DFT results

Crystal  Space group  Theory  Volume per atom [A^3/atom]  expt.
Li2SiSe3  Cmc21  DFT-r2SCAN  23  -
GaZnAgTe<sub>3</sub>  P-4  r²SCAN+rVV10  29  -
SbTe  P-3m1  r²SCAN+rVV10  32  -
SnAl<sub>4</sub>Sb<sub>2</sub>Te  I-42m  HSE06+D3  29  -
PtSr<sub>2</sub>As<sub>2</sub>  Immm  DFT-r2SCAN  25  -
Pd<sub>4</sub>Li<sub>3</sub>Sb  I4/mmm  DFT-r2SCAN  14  -
rock-salt lanthanum arsenide  -  DFT-r2SCAN  30  volume 29.09 Å³/atom (diffraction)
ScBaLiS<sub>3</sub>  Cmcm  DFT-r2SCAN  22  -
Ir<sub>9</sub>Y<sub>2</sub>B<sub>6</sub>  R-3m  DFT-r2SCAN  14  -
GeS2  I-42d  DFT-r2SCAN  24  volume 22.88 Å³/atom (diffraction)
Ca7SnN6  Ibam  DFT-r2SCAN  17  -
Fe<sub>2</sub>Bi<sub>5</sub>O<sub>12</sub>  P1  r²SCANh  14  -
Mn7Pd9  I4/mmm  DFT-r2SCAN  15  -
Ca<sub>5</sub>Te<sub>4</sub>Se  I-4m2  HSEsol  36  -
RbEr2CuS4  Cmcm  DFT-r2SCAN  23  -
V<sub>3</sub>Te  Pm-3n  DFT-r2SCAN  15  -